Formula; Space group; Case; experiment; Method; Remark; Result
Na2O8IBr; I-4m2; -; -; DFT-LDA; -; hole mass (harmonic mean over directions) 2.165 m_e
Sr2Mg5Si3; P4mm, #99; -; -; WC; -; theoretical band gap 0.00 eV
Co2B; I4/mcm; -1.2% biaxial strain in the (001) plane; unstrained Co2B (I4/mcm): volume = 8.85 Å³/atom (diffraction); DFT-LDA; -; volume 8.0 Å³/atom
Ru2Co3PtAl6; P4/mmm, #123; -; -; TPSS; -; net magnetic moment 0.05 μB/atom
MgNb2Pt4Zn; R-3m, #166; -; -; r2SCAN+SOC; -; volume 16.1 Å³/atom
GeO2; C2/m, #12; uniaxial strain ε = +1% along [001]; unstrained GeO2 (rutile, P42/mnm): band gap = 4.68 eV; vdW-DF2; -; theoretical smallest direct gap 3.395 eV
NaAlSiS4; I-4, #82; -; -; vdW-DF2; -; theoretical band gap 3.57 eV
Bi3SbSTe5; R3m, #160; -; -; rev-vdW-DF2; -; formation energy -0.22 eV/atom
HfTa2Cu3Zn6; Cmm2, #35; -; -; HSE06 hybrid DFT; -; density of states within about 0.4 eV of the Fermi level 0.371 states/eV per atom
Ta4ZnSnC2; P-6m2, #187; -; -; DFT (PBEsol); -; formation energy -0.41 eV/atom
CoCrRhSe4; Cm, #8; all spins aligned parallel; -; DFT (PBEsol); -; volume 16.7 Å³/atom
C12F8AuN5O3; C2; -; -; optB88-vdW; -; theoretical smallest direct gap 1.234 eV
WS2; P-6m2, #187; 4.5 GPa; -; r2SCAN+rVV10; -; mean electron effective mass 0.54 m_e
LiMgPdSn-type TiFeCoAl; -; -; -; AM05; -; volume 11.8 Å³/atom
Ag2ZnGeSSe3; Cm, #8; -; -; DFT (PBEsol); -; formation energy -0.29 eV/atom
CdSbS2Cl; C2/m, #12; -; CdSbS2Cl (Pnma): volume = 23.80 Å³/atom (293 K, diffraction); HSE12; -; volume 24.6 Å³/atom
Sc2PSe; Pmmn, #59; -; -; DFT (PBEsol); without LO-TO splitting; highest zone-center phonon frequency 356 cm-1
LaIn2BiSe4; P2/m, #10; -; -; r2SCAN meta-GGA; -; formation energy -0.98 eV/atom
HfPt2S2Se4; P3m1, #156; biaxially strained by -2.4% in the (0001) plane, cell otherwise fixed; -; HSE06+D3; -; "theoretical smallest direct gap 1.616 eV; energy relative to the unstrained cell 16.69 meV/atom; mean in-plane stress, positive in tension -5.208 GPa"
C10H8Br2F2Sb2Ni; P-1, #2; cell parameters taken from C10H8Br2F2Sb2Pt; -; rVV10; -; net magnetic moment 0.05 μB/atom
SbNO; I212121; -; -; r2SCAN-L; -; mean electron effective mass 0.46 m_e
W2Ru7Co; P3m1, #156; -; -; PET-OMat-S (machine-learned potential); -; "shear modulus (Hill average) 119.8 GPa; Young's modulus (Hill average) 312.6 GPa; elastic constant C11 425.3 GPa; elastic constant C12 201.8 GPa; elastic constant C13 168.2 GPa; elastic constant C33 481.2 GPa"
ScAlTa2O8; P2, #3; -; -; MACE-MPA-0 (machine-learned potential); without LO-TO splitting; highest zone-center phonon frequency 806 cm-1
Cs2GeCl3Br; I4mm, #107; -; -; HSE06 hybrid DFT; -; theoretical band gap 2.36 eV